## rhombohedral Ni3Co2 [R-3m]
r2SCAN with spin–orbit coupling results
Co orbital moment for magnetization along the c axis: 0.070 μB
cobalt orbital moment m_orb for S ∥ a: 0.072 μB

## orthorhombic GaInBa2O5 [Cmc21]
r2SCAN results
hole mass parallel to the c-axis: 3.1 m_0
hole effective mass along the a axis: 5.8 m_0
m*_h,b: 16 m_0

## CaLa6Mg5 [Cmmm]
r2SCAN results
second-order elastic constant C11: 69.0 GPa
second-order elastic constant C12: 1.2 GPa
second-order elastic constant C13: 25.9 GPa
second-order elastic constant C22: 66.1 GPa
second-order elastic constant C23: 27.7 GPa
second-order elastic constant C33: 39.6 GPa

## tetragonal Rh4BaP2 [P42/mnm]
r2SCAN results
ρλ along the worst axis: 28.6 ×10⁻¹⁶ Ω m²

## hexagonal Rb2Si4O9 [P63/m]
r2SCAN results
G: 71.3 GPa
E-modulus: 173 GPa
Poisson's ratio ν: 0.21
ρ: 3.77 g/cm3
bulk modulus of elasticity: 98.1 GPa
universal anisotropy index A^U: 0.26
experimental value: Rb2Si4O9 (amorphous): shear modulus = 18.2 GPa, density = 2.862 g/cm³

## tetragonal AuRu3Y4 [P4/mmm]
r2SCAN results
hyperbolic spectral bandwidth Δ(ħω): 0.00 eV
average imaginary part of the interband relative permittivity (800–2500 nm): 34

## monoclinic OsNa2K2O6 [C2/m]
r2SCAN results
energy offset between the first and second valence bands: 0.08 eV

## monoclinic Pt5Pd2Fe5 [C2/m]
r2SCAN results
computed E_g^SOC: 0.00 eV

## Y4HfPd15 [P4/mmm]
r2SCAN results
Re ε_r at 633 nm wavelength: 22
ε_2 at 633 nm: 19

## HfCr4Al [F-43m]
r2SCAN results
density of states at the Fermi level with spin-orbit coupling: 1.04 per eV per atom
E_coh (SOC): 3.80 eV atom⁻¹

## triclinic C10H13NO3 [P-1]
r2SCAN+rVV10 results
m* of holes at 4° from the a-axis: 2.7 m_0
hole eff. mass (16° from c): 2.8 m_0
hole mass 3° off the (010) normal: 50 m_0

## hexagonal distrontium silicide [P63/mmc]
r2SCAN results
formation energy from the elements: -0.38 eV atom⁻¹
experimental value: Sr2Si (Pnma): formation enthalpy = -119.1 kJ/mol, or -0.4115 eV/atom (powder, 298 K, Knudsen effusion mass spectrometry and weight loss)

## tetragonal ThBiTe [P4/nmm]
r2SCAN+rVV10 results
EFG V_zz (Bi): -56.2 ×10²¹ V/m²
quadrupole asymmetry parameter for bismuth: 0.00
modulus of the bismuth nuclear quadrupole coupling e²Qq/h: 573 MHz
Bi NQR frequency ν_NQR (highest line): 95.6 MHz
EFG V_zz (Th): -8.22 ×10²¹ V/m²
quadrupole asymmetry parameter for thorium: 0.00

## tetragonal ZnAu4Sc3 [P4/mmm]
r2SCAN results
interband imaginary permittivity ε″ at 0.5 eV: 87
interband imaginary permittivity ε″ at 0.75 eV: 35
interband imaginary permittivity ε″ at 1 eV: 21
interband imaginary permittivity ε″ at 1.25 eV: 15
interband imaginary permittivity ε″ at 1.5 eV: 12
interband imaginary permittivity ε″ at 2 eV: 14

## ZnSn2O2(PO4)2 [Fdd2]
r2SCAN shifted to the HSE06 gap results
direct absorption edge (α = 1 μm⁻¹): 5.05 eV
computed onset–gap separation (E_onset − E_gap): 0.35 eV
direct absorption edge (α = 10 μm⁻¹): 6.21 eV
optical absorption coefficient for vertical transitions at a wavelength of 589 nm: 0.00 per μm
limiting efficiency of a 0.5-micrometre-thick solar cell based on the direct absorption spectrum: 0.0 %

## orthorhombic RuZnCuO4 [Imma]
r2SCAN results
net magnetic moment μ: 0.14 μB per atom

## orthorhombic K2InCl5·H2O [Pnma]
r2SCAN results
m*_h,b: 4.6 m_0
hole mass parallel to the c-axis: 43 m_0

## hexagonal NbCrBa2O6 [P63/mmc]
HSE06 results
computed energy band gap: 3.25 eV

## BiCrGeO6 [P42nm]
r2SCAN+U results
m_h* (ab plane): 3.2 m_0

## tetragonal ordered Cs0.8K0.2I [I4/mmm]
r2SCAN shifted to the HSE06 gap with spin–orbit coupling results
long-wavelength index of refraction: 1.70
high-frequency dielectric constant: 2.90
RI at 589 nm: 1.74
Δn (long-wavelength limit): 0.000
birefringence at 589 nm: 0.000
Abbe number (ν_d): 26

## orthorhombic CaK4Si3O9 [Ama2]
r2SCAN results
d_NN(Si–O): 1.60 Å
d_NN(Ca–O): 2.28 Å
d_NN(K–O): 2.52 Å

## tetragonal In2NbTi [P4/mmm]
r2SCAN results
Bader volume averaged over Ti sites: 12.7 Å3
Bader volume averaged over Nb sites: 19.7 Å3
Bader volume averaged over In sites: 22.1 Å3

## cubic Cr4VHf [F-43m]
r2SCAN results
interband imaginary permittivity ε″ at 0.5 eV: 20
interband imaginary permittivity ε″ at 0.75 eV: 24
interband imaginary permittivity ε″ at 1 eV: 34
interband imaginary permittivity ε″ at 1.25 eV: 40
interband imaginary permittivity ε″ at 1.5 eV: 49
interband imaginary permittivity ε″ at 2 eV: 52

## Ta2MnFe3 [R-3m]
r2SCAN results
remark: metallic, and in good metals electrons carry most of the heat
B/G: 1.64
v_l: 5.35 km/s
S-wave velocity V_S: 3.11 km/s
Debye velocity: 3.45 km/s
θ_D: 432 K
κ_ph,min: 1.1 W/(m K)

## tetragonal Al6AuCa [P4/mmm]
r2SCAN results
Re ε_r at 633 nm wavelength: 8.4
ε_2 at 633 nm: 24

## tetragonal Sn4PtPd3Ca2 [P-4m2]
r2SCAN results
n(Sn 5p) per atom summed over filled states: 3.0
centre of gravity of the occupied Sn 5p states with respect to the Fermi energy: -3.08 eV

## rhombohedral Rh9La2Sr [R-3m]
r2SCAN results
n(La 5d) per atom summed over filled states: 2.2
centre of gravity of the occupied La 5d states with respect to the Fermi energy: -2.38 eV
n(La 4f) per atom summed over filled states: 0.2
centre of gravity of the occupied La 4f states with respect to the Fermi energy: -1.63 eV
n(Rh 4d) per atom summed over filled states: 8.3
centre of gravity of the occupied Rh 4d states with respect to the Fermi energy: -2.37 eV

## hexagonal terbium trihydroxide
HSE06 results
remark: 4f levels left out
computed energy band gap: 5.49 eV

## rhombohedral Al4GaAg2 [R-3m]
r2SCAN results
4d-projected local density of states at the Fermi level per eV per silver atom: 0.064
4s-projected local density of states at the Fermi level per eV per gallium atom: 0.092
4p-projected local density of states at the Fermi level per eV per gallium atom: 0.35
3p-projected local density of states at the Fermi level per eV per aluminum atom: 0.24

## orthorhombic ReSrO2N [Pmma]
r2SCAN results
plasma frequency ω_p: 4.06 eV
root-mean-square Fermi velocity: 5.70 ×10⁵ m/s
resistivity–mean free path product (ρλ): 17.9 ×10⁻¹⁶ Ω m²
lowest free-carrier plasma energy: 1.85 eV
largest principal plasma frequency: 5.02 eV
ρ_0λ along the best axis: 10.7 ×10⁻¹⁶ Ω m²

## Pb7V4O8F18 [P21/c]
r2SCAN shifted to the HSE06 gap results
long-wavelength index of refraction: 1.98
high-frequency dielectric constant: 3.93
RI at 589 nm: 2.04
Δn (long-wavelength limit): 0.118
birefringence at 589 nm: 0.133
Abbe number (ν_d): 22

## trigonal V8Nb3Hf [P3m1]
r2SCAN results
unscreened Drude plasma energy: 2.58 eV
minimum Drude plasma frequency over polarization directions: 2.45 eV
lowest plasmon excitation energy: 10.09 eV
localised surface plasmon Q factor (−ε_1/ε_2) for 633 nm light: 0.00
solar absorptivity of the opaque material: 36 %
VLT (10 nm film): 11 %